- MgAg2Zn in Fm-3m: r²SCAN a-axis lattice constant 6.422 angstrom, mass density 7.660 g/cm^3, average nearest-neighbour interatomic distance 2.781 angstrom, closest atom–atom distance 2.781 angstrom; vs observed: a = 6.452 Å (diffraction)
- niobium gallium carbide MAX phase in P63/mmc, point defect O_C, 1 in 8: r²SCAN a-axis lattice constant 3.127 angstrom, length of lattice vector c 13.60 angstrom, mean dopant-site bond length (CN = 6) 2.222 angstrom, atomic volume change ΔΩ/Ω0 -0.384 %